First-principles data

Zn<sub>2</sub>HgSe<sub>2</sub>Te (Cm, #8) by r2SCAN -> lattice constant a 7.270 Å, cell length b 4.203 Å, length of lattice vector c 10.49 Å, crystal density 6.390 g/cm3, mean nearest-neighbour distance 2.539 Å, avg. distance from Zn to its 4 NNs 2.534 Å
MgZr<sub>3</sub>N (magnesium zirconium nitride) (Pmmm, #47), -3.6% equibiaxial strain in (100) by LDA -> electronic DOS in a window of about ±0.2 eV centered on the Fermi energy 0.532 states/eV per atom, strain energy per atom 41.39 meV per atom, half-trace of the in-plane stress tensor (compression negative) -10.73 GPa
Ca<sub>2</sub>MgS<sub>3</sub> (calcium magnesium sulfide) (P-3m1, #164) by PBEsol -> direction-averaged hole mass m<sub>h</sub> (harmonic mean) 0.502 m0, Voigt–Reuss–Hill shear modulus 42.58 GPa, Young's modulus (Voigt–Reuss–Hill average) 105.3 GPa, elastic stiffness constant C<sub>11</sub> 119.3 GPa, elastic stiffness constant C<sub>12</sub> 38.47 GPa
Ti-Ta compound TiTa<sub>4</sub> (R-3m, #166), under biaxial strain of -3.6% in the (0001) plane, other dimensions fixed by LDA -> electronic DOS in a window of about ±0.2 eV centered on the Fermi energy 1.476 states/eV per atom, strain energy per atom 65.33 meV per atom, half-trace of the in-plane stress tensor (compression negative) -18.09 GPa
LiYSTe (P3m1, #156) by PBEsol -> elastic stiffness constant C<sub>13</sub> 25.31 GPa, elastic stiffness constant C<sub>33</sub> 56.05 GPa, elastic stiffness constant C<sub>44</sub> 7.62 GPa, VRH Poisson's ratio 0.337, polycrystalline longitudinal elastic wave velocity v<sub>l</sub> 3.870 km s⁻¹, aggregate shear-wave velocity V<sub>S</sub> 1.919 km s⁻¹
Mn<sub>2</sub>RuC<sub>6</sub>P<sub>6</sub> (P-31m, #162) by PBEsol (remark: not the ground state) -> electronic DOS in a window of about ±0.4 eV centered on the Fermi energy 0.333 states/eV per atom, DOS spin polarization near E<sub>F</sub> -14.51 %, Voigt–Reuss–Hill shear modulus 5.65 GPa, Young's modulus (Voigt–Reuss–Hill average) 15.40 GPa, elastic stiffness constant C<sub>11</sub> 40.16 GPa, elastic stiffness constant C<sub>12</sub> 25.17 GPa
Mg-Sc-Cu compound Mg<sub>2</sub>Sc<sub>2</sub>Cu (I4/mmm, #139), uniaxial strain ∥ [100]: -0.5% by LDA -> electronic DOS in a window of about ±0.2 eV centered on the Fermi energy 0.948 states/eV per atom
CaPdF<sub>5</sub> (calcium palladium fluoride) (C2/c, #15) by vdW-DF2 -> formation energy -2.68 eV per atom
Ca2PdNiZn (Imm2), +3% biaxial strain in the (001) plane, other dimensions held by HSE06 -> theoretical band gap 0.00 eV
antiperovskite Co<sub>4</sub>N, uniaxial strain ∥ [111]: -2% by r2SCAN -> theoretical band gap 0.00 eV
IrNiCuAl (F-43m), on the lattice of IrPtCuAl by WC -> net magnetic moment μ 0.00 μB per atom
L12 MnNi3 (Pm-3m) by revTPSS -> average volume per atom 10.8 Å^3/atom [experiment: volume = 11.60 Å³/atom (diffraction)]
MoNi5 (Cmmm) by HSE06 -> theoretical band gap 0.00 eV
MgCd<sub>2</sub>ZnO<sub>4</sub> (magnesium cadmium zinc oxide) (P3m1, #156) by PBEsol (remark: doubtful: the gap is so narrow that the bands may be crossed or inverted) -> theoretical band gap 0.12 eV
Na<sub>2</sub>In<sub>3</sub>Br<sub>2</sub>Cl<sub>3</sub> (Cm, #8) by BLYP -> energy of mixing ΔE<sub>mix</sub> (reference states: Na<sub>2</sub>In<sub>3</sub>Br<sub>5</sub> and Na<sub>2</sub>In<sub>3</sub>Cl<sub>5</sub>, both in space group C2/m) 3.240 meV per atom
BaAgP (barium silver phosphide) (P-6m2, #187), uniaxial [0001] strain of -4.5%, laterally clamped by PBEsol -> strain energy per atom 15.95 meV per atom, longitudinal stress in uniaxial tension (+) or compression (−) -4.562 GPa
Ta-Cu compound Ta<sub>3</sub>Cu<sub>2</sub> (I4/mmm, #139) by PET-OMat-S (machine-learned potential) (remark: without LO-TO splitting) -> top zone-centre optical mode 191 cm^-1
Sr<sub>2</sub>Ta<sub>2</sub>O<sub>7</sub> (strontium tantalum oxide) (C2/m, #12) by HSE06+BSE -> E<sub>b</sub> (lowest direct exciton) 1.643 eV, lowest dipole-allowed exciton energy 4.684 eV, n(589 nm) with excitonic effects 1.894
Ca<sub>3</sub>GaO (calcium gallium oxide) (Pm-3m, #221) by WC -> average volume per atom 21.3 Å^3/atom
TiVBr<sub>6</sub> (titanium vanadium bromide) (P-31m, #162), at the lattice parameters of HfVBr<sub>6</sub> by HISS -> net magnetic moment μ 0.00 μB per atom
Ba<sub>3</sub>ZrSn<sub>2</sub>O<sub>9</sub> (barium zirconium tin oxide) (P-3m1, #164) by LDA (remark: doubtful: it includes the strain energy of another functional's geometry) -> formation energy -2.96 eV per atom
Au-Cd compound AuCd (R-3m, #166) by r2SCAN -> average volume per atom 19.0 Å^3/atom [experiment: AuCd (Pm-3m): volume = 18.30 Å³/atom (diffraction)]
CaMg2S3 (P-3m1) by optB88-vdW -> direction-averaged hole mass m<sub>h</sub> (harmonic mean) 0.537 m0
In<sub>3</sub>GaSb<sub>4</sub> (indium gallium antimonide) (P-4m2, #115) by r2SCAN+SOC -> average volume per atom 33.6 Å^3/atom